PBEsol run on tetragonal RuPt (I4_1/amd) finished: phonon-limited basal-plane resistivity at room temperature = 8.275 μΩ cm, phonon resistivity ρph parallel to c at room temperature = 16.35 μΩ cm, EPC constant λ = 0.390, mean free path of electrons at room temperature = 6.227 nm
PET-OMat-S+D3(BJ) (machine-learned potential) run on SrZnAsI (R-3m) finished: C44 = 9.51 GPa, Poisson's ratio from the Hill-averaged bulk and shear moduli = 0.266
LDA run on monoclinic Si3CO8 (C2) finished: mh* (harmonic average over directions) = 2.099 m₀, ω_max(Γ) of the simulation cell = 1186 1/cm, enthalpy of mixing ΔH_mix from the P41212 end members SiO2 and CO2 = 28.50 meV atom⁻¹
HSE06 run on cubic TiFe2Si (Fm-3m) finished: calculated minimum direct energy gap = 2.118 eV [expt.: TiFe2Si (full Heusler L2_1, Fm-3m): band gap = 0.4 eV (film, 300 K, optical absorption)]
LDA run on bct silicon (I4/mmm) (remark: doubtful: the gap is so narrow that the bands may be crossed or inverted) finished: calculated band-gap energy = 0.1 eV [expt.: Si (adamantine, Fd-3m): band gap = 1.12 eV (300 K)]
MACE-MPA-0+D3(BJ) (machine-learned potential) run on monoclinic Ba5SrS2Se4 (C2/m) finished: ΔEf = -2.1 eV/atom
PBEsol+D3(BJ) run on tetragonal NaCuS (P4/nmm) finished: calculated band-gap energy = 0.6 eV
PBEsol run on tetragonal BaSrCa2P2O (I4mm), uniaxially strained by +0.5% along [001] finished: lowest zone-center optical phonon frequency (negative if imaginary) = 80.29 1/cm